Compound	Symmetry	Theory	V/N [Å3/atom]	experimental value
Zr3NO	R-3	MACE-MPA-0 (machine-learned potential)	14.8	-
Mn3Ga4	R-3m	DFT-r2SCAN	14.6	-
bcc Ta	-	BLYP	18.8	volume = 18.06 Å³/atom (diffraction)
Hf5 Mo6 Ti3	Pm, #6	DFT-r2SCAN	17.8	-
Bi1 Ge1 Li1 Te3	P3m1, #156	DFT-PBEsol	27.6	-
Al1 N4 Sc1 Y2	C2/m, #12	PET-MAD-S 1.6+D3(BJ) (machine-learned potential)	12.1	-
Ca3 Ga3 Pd1 Sn2	P-62m, #189	DFT-r2SCAN	22.8	-
C1 Ge2 Si3 Sn2	Pm, #6	SevenNet-l3i5 (machine-learned potential)	22.0	-
BaZrWN4	P21/m	DFT-PBEsol	16.6	-
LuCuSrSe3	Cmcm	DFT-r2SCAN	23.8	-
V3S2	I4/mmm	rVV10	15.2	-
Co1 Cu2 Ni3	P3m1, #156	EAM (force field)	11.2	-
La2 O5 Se2 Ta2	I4/mmm, #139	MACE-MPA-0 (machine-learned potential)	17.8	-
LiIn2Se3I	P1	PET-MAD-S 1.6 (machine-learned potential)	30.4	-
Cr3 Mn1 Ta2	Cmmm, #65	PET-OMat-S (machine-learned potential)	14.0	-
Gd1 Ni4 Si1	Cmmm, #65	DFT-PBEsol	13.2	-